Simulation summary

ordered Sc0.5In0.25Al0.25N (Pm), +0.5% isotropic strain within the (010) plane; GW (G₀W₀@HSE06); computed min. direct gap: 3.292 eV
wurtzite MgSe (P63mc), +0.75% uniaxial deformation along [1-100]; HSE06; computed min. direct gap: 3.612 eV; E(ε) − E(0): 0.234 meV atom⁻¹; applied uniaxial stress (σ > 0 for tension): 0.363 GPa; vs experimental value: unstrained MgSe (zincblende, F-43m): band gap 4.0 eV
ordered GaSe0.25S0.75 (Cm); HSE06+D3(BJ); computed min. direct gap: 2.148 eV; harmonic average of the effective mass of holes over crystal directions: 0.384 m₀; G_VRH: 24.65 GPa; Hill-averaged Young's modulus: 61.31 GPa; isotropic Poisson ratio (VRH): 0.243
TiSi5C6 (P3m1); WC; computed min. direct gap: 1.207 eV
BeGaAlSe4 (I-4), -1.6% isotropic strain within the (001) plane; B3LYP+SOC; computed min. direct gap: 2.898 eV; E(ε) − E(0): 3.054 meV atom⁻¹; direction-averaged in-plane stress σ_ip (positive for tension): -1.335 GPa
Cs4Sn3PbSb4 (P3m1); PBEsol; computed min. direct gap: 0.476 eV
Rb2HOBr (P21/m), uniaxial [001] strain of +1%, laterally clamped; DSH; computed min. direct gap: 7.538 eV
InAlBAs3 (Cm); HSE06; computed min. direct gap: 1.210 eV
3R-WS2 (R3m), +3.6% shear, axes [11-20] and [1-100]; HSE06+D3; computed min. direct gap: 2.406 eV; E(ε) − E(0): 7.479 meV atom⁻¹; shearing stress: 3.693 GPa; vs experimental value: unstrained WS2 (3R, R3m): smallest direct gap 2.06 eV (77 K, A exciton transition energy, exciton binding not added)
FeAs2 (Pnnm), at 8 GPa; HSEsol (remark: doubtful: the k-points may have missed a band edge, or a crossing of bands); computed min. direct gap: 1.658 eV
CdMgSe2 (Pmc21); HSE06; computed min. direct gap: 2.515 eV
Ca2V2O7 (P-1); HSE06; computed min. direct gap: 4.590 eV; vs experimental value: band gap 2.67 eV (powder, UV-visible absorption edge)
Zn2Ga3ScO8 (R-3m); B1WC; computed min. direct gap: 4.186 eV
KLiCdS2 (P2/c); HSE06; computed min. direct gap: 3.025 eV
AlNbO4 (Cmmm), uniaxial [100] strain of +3%, laterally clamped; DD-PBE0; computed min. direct gap: 3.179 eV
Ca2BaTe3 (P-3m1); LDA (VWN); computed min. direct gap: 2.140 eV
GaAl5P6 (P-4m2), P = 4 GPa; evGW@r²SCAN; computed min. direct gap: 2.429 eV
KGaSe2 (I4/mcm); PBEsol; computed min. direct gap: 2.156 eV
BaSiF6 (Fm-3m), +3% isotropic strain within the (001) plane; HSE06; computed min. direct gap: 8.751 eV
InAl4P5 (R3m), +1% biaxial strain in the (0001) plane; M05-2X; computed min. direct gap: 4.919 eV
VAs2 (C2/m); revPBE0 (remark: doubtful); computed min. direct gap: 0.575 eV
ordered In0.6Al0.4P0.8Sb0.2 (R3m), +4.5% isotropic strain within the (0001) plane; r2SCAN (remark: doubtful: the gap is so narrow that the bands may be crossed or inverted); computed min. direct gap: 0.084 eV
ZnSiN2 (R-3m), +1% uniaxial deformation along [0001]; DD-r²SCANH; computed min. direct gap: 4.585 eV
Al3As2Sb (I-4m2), P = 2 GPa; r2SCAN; computed min. direct gap: 1.649 eV
ordered CdSe0.5Te0.5 (P-4m2), uniaxial [001] strain of -2.25%, laterally clamped; PBE0; computed min. direct gap: 1.832 eV
KTlIn2Cl4 (P2/m), in the RbTlIn2Cl4 lattice; HSE06; computed min. direct gap: 2.871 eV
ordered Rb0.8Na0.2H (R-3m); r2SCAN; computed min. direct gap: 3.374 eV
Ga2B4As3Sb3 (P3m1), +1% isotropic strain within the (0001) plane; M08-SO; computed min. direct gap: 3.008 eV
ZnAlBO4 (I-4), +0.8% biaxial strain in the (001) plane; LDA; computed min. direct gap: 4.452 eV
BaS3 (P-421m), +1.5% biaxial strain in (001), no Poisson relaxation; HLE17; computed min. direct gap: 2.140 eV; vs experimental value: BaS3 (P-421m): optical gap 2.6 eV (give or take 0.1, at room temperature, from a Tauc plot of transmittance, on a polycrystalline film)
In2O3 (C2/m); GW (G₀W₀@PBEsol); computed min. direct gap: 1.668 eV; vs experimental value: In2O3 (cubic, Ia-3): band gap 2.8 eV
ZrSiO4 (I41/amd); LC-ωPBE; computed min. direct gap: 12.67 eV